SrCa2As2 [P-3m1] by r2SCAN+rVV10 → cell volume per atom 30.2 Å³ per atom
CaIrO4 [P21] by r2SCAN → cell volume per atom 12.2 Å³ per atom
InMo3Se3 [P63/m] by r2SCAN+rVV10 → cell volume per atom 21.9 Å³ per atom
costibite CoSbS [Pmn21] by r2SCAN → cell volume per atom 17.0 Å³ per atom; vs experimental value: volume = 17.15 Å³/atom (diffraction)